orthorhombic Mn2CoGa in Imm2 by DFT-r2SCAN → calculated band gap 0.00 eV; vs observed: Mn2CoGa (F-43m): band gap = 0 eV (metallic, no gap)
orthorhombic Ba2BiInS5 in Cmc2_1 by DD-r2SCANH with spin-orbit coupling → calculated band gap 2.43 eV; vs observed: band gap = 1.55 eV